Computed values

BaBi2Al2O7 (R32) (-1.5% biaxial strain in the (0001) plane) was studied in MACE-MPA-0 (machine-learned potential) (remark: without LO-TO splitting), where its top optical phonon equals 859 cm-1.
Within PBEsol, BeTe (F-43m) (+1.5% shear strain between [110] and [001]) (remark: without LO-TO splitting) is found to have a top optical phonon of 477 cm-1. In experiments on BeTe (F-43m), the highest zone-centre phonon is 461 cm⁻¹ (film, Raman scattering).